Calculated properties

According to r2SCAN, monoclinic Nb8NiPt3 (#12) has a near-Fermi-level density of states (DOS, window half-width ≈ 0.4 eV) of 0.763 states/eV per atom and a ΔH_mix relative to Nb2Pt (Fmmm) and Nb2Ni (Fmmm) of -3.368 meV/atom.

At the HSE06 level, a Bi-for-Ag substitution in tetragonal Ag2InSnTe4 (#121) (1/8 substitution) shows a near-Fermi-level density of states (DOS, window half-width ≈ 0.4 eV) of 0.240 states/eV per atom.

At the HSE06+D3(BJ) level, a neutral Zr vacancy in ZrNbTe4 (C2/m) (36-atom cell) shows a near-Fermi-level density of states (DOS, window half-width ≈ 0.4 eV) of 0.345 states/eV per atom.

At the PBEsol level, a neutral Ga vacancy in Ni2GaGeO6 (R3) (40-atom cell) shows a near-Fermi-level density of states (DOS, window half-width ≈ 0.4 eV) of 0.302 states/eV per atom, a spin polarization ratio near the Fermi energy of 15.82 %, a total spin magnetic moment of the cell of 8.819 μB and a largest single-site spin moment (m_max) of 1.187 μB.

According to OFR2, Nb2Ru (P-3m1) has a near-Fermi-level density of states (DOS, window half-width ≈ 0.4 eV) of 0.597 states/eV per atom.

According to LDA, tetragonal Ag9Zn2Al (#123) has a near-Fermi-level density of states (DOS, window half-width ≈ 0.4 eV) of 0.297 states/eV per atom.

According to HSE06, AlB2-type chromium diboride has a near-Fermi-level density of states (DOS, window half-width ≈ 0.4 eV) of 0.175 states/eV per atom, a spin polarization ratio near the Fermi energy of 14.36 % and a largest single-site spin moment (m_max) of 2.470 μB. Experimentally, it has an ordered moment of 0.5 μB (for Cr, in a cycloidal order, by neutron scattering, on a very thin sample).

At the r2SCAN+SOC level, a neutral B interstitial in SrCu (Pnma) (32-atom cell) shows a near-Fermi-level density of states (DOS, window half-width ≈ 0.4 eV) of 0.554 states/eV per atom.

At the WC level, a Rh-for-Ti substitution in hexagonal titanium diboride (1/8 substitution) shows a near-Fermi-level density of states (DOS, window half-width ≈ 0.4 eV) of 0.239 states/eV per atom.

At the r2SCAN level, a neutral Al-on-Cu antisite (next to 5 Al and 3 Ni) in Pt2NiCu2Al7 (Cm) (36-atom cell) (remark: doubtful) shows a near-Fermi-level density of states (DOS, window half-width ≈ 0.4 eV) of 0.414 states/eV per atom.

At the r2SCAN+rVV10 level, trigonal NbMo3Se4Te4 (#156) shows a near-Fermi-level density of states (DOS, window half-width ≈ 0.4 eV) of 0.309 states/eV per atom.

According to PBEsol, a Pb-for-Ga substitution (site 3 of 3) in orthorhombic Ba2MgGa4Al3 (#21) (1/12 substitution) has a near-Fermi-level density of states (DOS, window half-width ≈ 0.4 eV) of 0.296 states/eV per atom.

According to r2SCAN+rVV10, a neutral Ti vacancy in TiMn2Al (Fm-3m) (32-atom cell) (remark: doubtful) has a near-Fermi-level density of states (DOS, window half-width ≈ 0.4 eV) of 0.638 states/eV per atom, a spin polarization ratio near the Fermi energy of -17.14 %, a total spin magnetic moment of the cell of 30.09 μB and a largest single-site spin moment (m_max) of 2.822 μB.

According to PBEsol, tetragonal MgY2AlN (#123) has a near-Fermi-level density of states (DOS, window half-width ≈ 0.4 eV) of 0.253 states/eV per atom.

At the PBEsol+SOC level, tetragonal AgBF5 (#85) shows a near-Fermi-level density of states (DOS, window half-width ≈ 0.4 eV) of 0.189 states/eV per atom.

At the r2SCAN level, a neutral Mg antisite on the Zn site in orthorhombic Sr3Mg9Zn2 (#71) (42-atom simulation cell) shows a near-Fermi-level density of states (DOS, window half-width ≈ 0.4 eV) of 0.548 states/eV per atom.